formula & symmetry & case & experimental value & method & remark & result \\
\hline
MgSn$_2$I$_6$ & C2/m & same cell size and shape as MgGe$_2$I$_6$ & - & LDA & - & effective mass of electrons 0.45 m0 \\
Sr$_3$PbH$_2$ & Cmcm & - & - & r²SCAN & - & effective mass of electrons 0.23 m0 \\
RbMnS$_2$ & I$\bar{4}$m2 & - & - & PET-OMat-S (machine-learned potential) & not the ground state & Voigt–Reuss–Hill shear modulus 14.91 GPa; Hill-averaged Young's modulus 38.33 GPa; second-order elastic constant C$_{11}$ 54.73 GPa; second-order elastic constant C$_{12}$ 7.71 GPa; second-order elastic constant C$_{13}$ 24.36 GPa; second-order elastic constant C$_{33}$ 46.86 GPa \\
Ta$_2$PdS$_6$ & C2/m & biaxially strained by +3% in the (100) plane & - & r2SCAN+D3(BJ) & - & strain energy 14.06 meV atom⁻¹; ⟨σ$_∥$⟩ (tension positive) 3.742 GPa \\
SrNiO3 & P63mc & -2.25% biaxial strain in the (11-20) plane & - & PBEsol & - & strain energy 8.059 meV atom⁻¹; ⟨σ$_∥$⟩ (tension positive) -4.641 GPa \\
Mg$_2$MnSe$_3$ & Imm2 & - & - & MS2 & doubtful: it includes the strain energy of another functional's geometry & formation enthalpy -1.1 eV atom⁻¹ \\
layered perovskite strontium pyroniobate & Cmc2$_1$ & uniaxial [100] strain of -3%, laterally clamped & unstrained Sr2Nb2O7 (layered perovskite, Cmc21): band gap = 3.9 eV & TM & - & calculated energy band gap 3.0 eV \\
RbTaP$_2$O$_8$ & C2/m & - & - & SCAN & - & calculated energy band gap 3.9 eV \\
As$_2$SSe$_2$ & R$\bar{3}$m & at 8 gigapascals & - & N12-SX & - & calculated smallest direct gap 0.355 eV \\
Ga$_2$TeSe & P$\bar{6}$m2 & - & - & PBEsol+D3(BJ) & doubtful: it includes the strain energy of another functional's geometry & formation enthalpy -0.3 eV atom⁻¹ \\
C31H19N3 & Cc & - & - & HSE06+D3(BJ) & - & calculated energy band gap 3.1 eV \\
C$_4$H$_{12}$Br$_4$FeP & F$\bar{4}$3m & biaxially strained by -1% in the (001) plane & - & PBEsol+SOC & - & max. atomic spin moment m$_s$ 3.652 μ_B; largest single-atom μ$_{orb}$ (magnitude) 0.067 μ_B \\
Cd$_3$Zn$_5$Se$_4$Te$_4$ & R3m & [0001] axis strained uniaxially by -0.75% & - & Stillinger-Weber (force field) & - & volume 27 Å³ per atom \\
Sc5Ni & C2/m & - & - & PET-OMat-S (machine-learned potential) & - & volume 22 Å³ per atom \\
HgCuO & P21/m & - & - & PBEsol & - & formation enthalpy -0.3 eV atom⁻¹ \\
C$_7$H$_5$Sb & Pc & - & - & rVV10 & doubtful: the cell isn't fully relaxed & formation enthalpy 0.3 eV atom⁻¹ \\
Sr$_2$CaB$_2$Se$_6$ & C2/m & same cell size and shape as Ba$_2$CaB$_2$Se$_6$ & - & GLLB-SC & - & hole effective mass (harmonic mean over directions) 0.753 m0 \\
silicon tetrafluoride (SiF$_4$) & C2/c & biaxially strained by +1% in the (001) plane & - & rVV10 & - & effective mass of electrons 0.63 m0 \\
Fe$_5$Si & P$\bar{6}$2m & - & - & BLYP & doubtful & volume 12 Å³ per atom \\
MoNbCo$_2$Si$_4$ & P$\bar{4}$m2 & - & - & SevenNet-0 (machine-learned potential) & - & volume 13 Å³ per atom \\
RbZnInCl$_6$ & P312 & same cell size and shape as CsZnInCl$_6$ & - & PBEsol & - & second-order elastic constant C$_{33}$ 15.02 GPa; second-order elastic constant C$_{44}$ 3.74 GPa; Poisson's ratio (Voigt–Reuss–Hill average) 0.300; v$_L$ (polycrystal) 2.746 km s⁻¹; transverse elastic wave velocity in the polycrystal 1.469 km s⁻¹; Debye temperature from elastic wave velocities 155.7 K \\
Zr$_3$TiTa$_2$Ge$_4$ & Amm2 & - & - & r2SCAN+rVV10 & - & calculated energy band gap 0.0 eV \\
MgZn$_6$Se$_5$Te$_2$ & R3m & (0001) in-plane biaxial strain of +1.6%, no out-of-plane cell relaxation & - & PBEsol & doubtful: the gap is so narrow that the bands may be inverted & effective mass of electrons 0.08 m0 \\
InScN2 & P-3m1 & - & - & r2SCAN+rVV10 & - & calculated density 5.549 g/cm³; mean nearest-neighbor separation 2.158 Å; lattice parameter along the a axis 3.736 Å; cell parameter along the c axis 9.296 Å; average of the 5 shortest interatomic distances from the In site 2.250 Å \\
CdAg$_3$ & Pm$\bar{3}$m & - & - & MACE-MPA-0 (machine-learned potential) & - & incompressibility 73 GPa \\
LaRh$_2$O$_6$ & P$\bar{3}$1m & biaxially strained by +2.4% in the (10$\bar{1}$0) plane & - & MACE-MPA-0 (machine-learned potential) & - & volume 14 Å³ per atom \\
calcium hydride (CaH$_2$) & Fm$\bar{3}$m & biaxially strained by -1% in the (001) plane & unstrained CaH2 (Pnma): volume = 12.23 Å³/atom (293 K, diffraction) & PBEsol & - & volume 13 Å³ per atom \\
Y$_2$Fe$_3$RuGe$_4$ & C222 & - & - & r²SCAN & doubtful: it includes the strain energy of another functional's geometry & formation enthalpy -0.4 eV atom⁻¹ \\
Mn$_2$Co$_3$Si & P6$_3$/mmc & same cell size and shape as Ti$_2$Co$_3$Si & - & PBEsol & - & incompressibility 145 GPa \\
CrCu$_3$ & I4/mmm & - & - & r2SCAN+rVV10 & - & volume 12 Å³ per atom \\
Zr$_2$HgGa & P4/mmm & - & - & PET-OMat-S (machine-learned potential) & - & incompressibility 101 GPa \\
NbVRu4Zn2 & P4/mmm & -0.5% uniaxial strain along [110] & - & PBEsol & - & volume 14 Å³ per atom \\